Ga3MgSr [I-4m2], on the lattice of SrMgAl3; vdW-DF3-opt1; electronic DOS in a window of about ±0.2 eV centered on the Fermi energy: 0.279 states/eV per atom
BaO6SSe [R3], +1.6% biaxial strain in the (0001) plane; r²SCAN+D3(BJ); minimum optical phonon frequency ω_min at the Γ point (imaginary modes negative): 22.11 cm-1
Li2NbO6Sb [R-3]; optPBE-vdW; enthalpy of formation: -2.32 eV atom⁻¹
Fe3LiNa2O6 [C2/m]; LDA+U; highest spin magnetic moment among all atomic sites: 4.165 Bohr magnetons
half-Heusler FeSbV, +0.5% uniaxial strain along [001]; PBEsol0; calculated E_gap: 2.05 eV
ScAu3Al2 [P4/mmm]; HISS; electronic DOS in a window of about ±0.2 eV centered on the Fermi energy: 0.255 states/eV per atom
AgCa3Sn2 [P4/mmm]; DFT (PBEsol); volume per atom: 26.1 Å³ per atom
AsCaNaO4 [I-4]; hybrid DFT (HSE06); calculated minimum vertical band gap: 5.806 eV
Al4BaPd2Sr [Amm2]; DFT (r2SCAN); calculated E_gap: 0.00 eV
AgBSe2 [Cc], at 4 GPa; WC; volume per atom: 18.6 Å³ per atom
chalcopyrite AgGaSe2 [I-42d], +2.4% uniaxial strain along [110]; DFT-LDA; calculated E_gap: 0.22 eV; vs measured: unstrained AgGaSe2 (I-42d): band gap = 1.76 eV (single crystal, 295 K, optical absorption edge)
EuRhSi [P4/nmm]; DFT (r2SCAN); bulk modulus B0: 60 GPa